Computed values

Compound  Space group  Case  Method  Remark  Result  experiment
NbTa₂P₃  P6̄2c  -  PBEsol  -  elastic constant C33 284.6 GPa; elastic constant C44 84.09 GPa  -
Ni₄Zr₂Sc₂Si₇  I4/mmm  -  PBE  -  theoretical gap between filled and empty bands at the mesh's k-points, which can be wider than the band gap (0 if under 0.1 eV) 0.00 eV  -
zinc blende AlN  -  (111) biaxial strain, ε∥ = +2%, ε⊥ = 0  vdW-DF-C09  without LO-TO splitting  top optical phonon 624 cm⁻¹  AlN (F-43m): highest zone-centre phonon = 646 cm⁻¹ (film, infrared spectroscopic ellipsometry)
SnGeN₂  I4̄2d  -  PBEsol  -  density of states within about 0.2 eV of the Fermi level 0.028 states/eV per atom  -
Mg2SSe  P-4m2  -1% uniaxial strain along [110]  PBEsol  -  lowest optical phonon at the zone centre (negative if imaginary) 95.31 cm⁻¹; mean electronic relative permittivity 4.437; long-wavelength refractive index (mean over directions) 2.106  -
GeZrO₃  Amm2  -  HSE03  -  theoretical band gap 3.3 eV  -
zinc-blende GaN  F-43m  -  PBEsol  -  volume 11 Å³ per atom  GaN (P63mc): volume = 11.52 Å³/atom (diffraction)
SrNi2Si2O8  P-3m1  -  r2SCAN  -  largest spin moment on one atom 2.020 μB  -
Al₂Ga₂CdMgO₈  Imm2  -  CHGNet 0.3.0 (machine-learned potential)  -  volume 11 Å³ per atom  -
GaAuMn₆C₂  P4/mmm  (100) biaxial strain, ε = +0.5%  SevenNet-l3i5 (machine-learned potential)  -  energy relative to the unstrained cell 0.496 meV/atom; mean in-plane stress, positive in tension 1.323 GPa  -
SiO₂  Pna2₁  under +1.5% shear between [100] and [010]  PBE  -  mean electron mass 0.55 electron masses  SiO2 (amorphous): electron mass = 0.5 m_e (film, tunnelling effective mass, thermally grown thin oxide, Fowler-Nordheim tunnelling)
Ge3Si  P3m1  +4.5% shear strain between [0001] and [11-20]  PET-OMat-S (machine-learned potential)  -  lowest optical phonon at the zone centre (negative if imaginary) 63.68 cm⁻¹  -